First-principles data

Si (C2/m, #12) by PBEsol -> volume 20.8 Å³ per atom [observed: Si (Fd-3m): volume 20.02 Å³/atom (300 K, diffraction)]
Ba2PbZr3O9 (C2) by PET-OMat-S+D3(BJ) (machine-learned potential) -> volume 14.9 Å³ per atom
ordered CdS₀.₂Se₀.₂Te₀.₆ (R3m, #160), R3m chemical order, 29% hetero-pairs by SevenNet-l3i5 (machine-learned potential) -> volume 32.9 Å³ per atom
InNa₂BS₄ (I4̄, #82) by PBEsol -> volume 21.1 Å³ per atom
MnP-type MoAs (Pnma, #62) by r²SCAN+rVV10 -> volume 16.1 Å³ per atom
intermetallic SrAg₄Zn (P6̄m2, #187), biaxially strained by +1% in the (0001) plane by SevenNet-0 (machine-learned potential) -> volume 22.2 Å³ per atom
rock-salt BeO by MACE-MPA-0 (machine-learned potential) -> volume 6.1 Å³ per atom [observed: BeO (P63mc): volume 6.90 Å³/atom (diffraction)]
intermetallic Ni₃Fe (I4/mmm, #139) by r2SCAN -> volume 10.8 Å³ per atom [observed: Ni3Fe (Pm-3m): volume 11.14 Å³/atom (diffraction)]
aluminum boride AlB₂ (P6/mmm, #191) by HSE06 -> volume 8.5 Å³ per atom
SiS (Cmc2₁, #36) by rVV10 -> volume 22.3 Å³ per atom
intermetallic Fe₄CuAl₅ (P4/mmm, #123) by EAM (force field) -> volume 13.6 Å³ per atom
intermetallic UCd (P4/mmm, #123) by PBEsol -> volume 20.3 Å³ per atom
intermetallic HfTa (Pm3̄m, #221), biaxially strained by -1.5% in the (001) plane by HSEsol -> volume 19.6 Å³ per atom
intermetallic Ni₃Al (Cmmm, #65) by LDA -> volume 10.6 Å³ per atom
bismuth tungsten oxide Bi₂WO₆ (Aea2, #41), biaxially strained by -1.5% in the (001) plane by PBEsol -> volume 13.4 Å³ per atom [observed: unstrained Bi2WO6 (Pca21): volume 13.53 Å³/atom (296 K, diffraction)]
Li2NiBr5 (Cm), +1.6% biaxial strain in the (010) plane by PET-OMat-S (machine-learned potential) -> volume 27.0 Å³ per atom
SnO (Pca21) by SCAN+rVV10 -> volume 18.8 Å³ per atom [observed: SnO (P4/nmm): volume 17.46 Å³/atom (diffraction)]
intermetallic NbMoRuIr₅ (Pmm2, #25) by PBEsol -> volume 14.3 Å³ per atom
magnesium zinc oxide MgZn₂O₃ (P3̄m1, #164) by PBEsol -> volume 9.6 Å³ per atom
C₂H₅N₃O₃ (Cc, #9), at a pressure of 2 GPa by PET-OMAD-S+D3(BJ) (machine-learned potential) -> volume 7.3 Å³ per atom [observed: C2H5N3O3 (Cc) at ambient pressure: volume 8.42 Å³/atom (77 K, diffraction)]
intermetallic Zr₆MnSn₂ (P6̄2m, #189), at a pressure of 4 GPa by SOGGA11 -> volume 21.4 Å³ per atom
Al₅NAs₂Bi₂ (R3m, #160) by HSE06 -> volume 23.5 Å³ per atom
Y₄GeBiSe₂ (Imma, #74) by PBEsol -> volume 25.4 Å³ per atom
C2H6Zn (P21/c), at 8 GPa by r²SCAN+rVV10 -> volume 6.8 Å³ per atom